Computed values

DFT (LDA) gives a neutral vacancy (v_{Li}) (site 2 of 2) in Sm-type elemental lithium (supercell size: 48 atoms, reference: pure elements) (remark: doubtful: it includes the strain energy of another functional's geometry) an energy of formation of 0.70 eV.
DFT-PBEsol predicts that Cu substituting for Co in D019 WCo3 (space group P63/mmc) (1 in 18) has a lattice parameter along the a axis of 5.058 Å, a c of 4.053 Å, a mean dopant-site bond length (CN = 12) of 2.526 Å and a per-atom volume change ΔV/V0 of 0.490 %.
HSE06@PBE gives a fluorine-on-oxygen substitution (F_{O}) in scheelite-type calcium selenate (sublattice concentration 1/16) a theoretical widest gap in the density of states around EF of 3.053 eV, a theoretical energy gap between occupied and unoccupied states of 1.818 eV, a total magnetization of the cell of 1 μ_B and a largest local spin magnetic moment μ_spin of 0.159 μ_B.
DFT-r2SCAN gives a lead-on-aluminum substitution (Pb_{Al}) in AlGaSb2 (space group R3m) (sublattice concentration 1/7) a theoretical widest gap in the density of states around EF of 0.453 eV and a theoretical energy gap between occupied and unoccupied states of 0.000 eV.
DFT (LDA) gives a (11-20) film of GaAlAs2 (about 8 Å thick ({110} on the underlying cubic axes)) a theoretical energy gap of 1.01 eV.
rVV10 predicts that InScYN3 (space group Imm2) (remark: doubtful) has a hole eff. mass (directional harmonic avg.) of 0.637 m0.
HSE06@PBE gives Al3Ga2P3As2 (space group Cm) a theoretical widest gap in the density of states around EF of 2.092 eV and a theoretical energy gap between occupied and unoccupied states of 2.092 eV.
DFT-PBEsol gives the (001) face of B1 lead monoselenide (9.2 Å thick film) an electron affinity (EA) of 3.77 eV. When PbSe (Fm-3m) is measured, the electron affinity is 4.2 eV.
DFT-r2SCAN gives a (100) film of Ni2GeSi (about 9 Å thick, with Pt for the outermost Ge) a near-Fermi-level density of states (DOS, window half-width ≈ 0.2 eV) of 0.452 states/eV per atom.
DFT-PBEsol gives bcc gold a volume of 17.4 Å³/atom. Experimentally, Au (Fm-3m) has a volume of 16.96 Å³/atom (diffraction).
DFT-r2SCAN predicts that a neutral scandium-on-strontium antisite defect (Sc_{Sr}) in VScSr2O6 (space group I4/m) (supercell size: 30 atoms, reference: pure elements) (remark: doubtful: it includes the strain energy of another functional's geometry) has an energy of formation of -0.40 eV.
DFT-PBE predicts that MoW2Si6 (space group Fmmm) has a near-Fermi-level density of states (DOS, window half-width ≈ 0.2 eV) of 0.083 states/eV per atom, an arithmetic mean of the Voigt and Reuss shear moduli of 186.9 GPa and a Hill Young's modulus EH of 434.4 GPa.
PBE+D3(BJ) gives a two-dimensional crystal of BiSbSeTe2 (space group R3m) (number of layers: 1) (remark: doubtful) an electron affinity (EA) of 4.65 eV.
DFT-PBE gives a neutral missing tungsten atom (v_{W}) (next to 10 Si) in W3GeSi5 (space group Cm) (supercell size: 27 atoms, reference: pure elements) an energy of formation of 3.04 eV.
vdW-DF-cx predicts that Cu3Zn2Ca (space group Cmmm) has a near-Fermi-level density of states (DOS, window half-width ≈ 0.4 eV) of 0.434 states/eV per atom.
SevenNet-0 (machine-learned potential) gives Mo2W2NbTa (space group Amm2) a ΔEf of -0.18 eV per atom.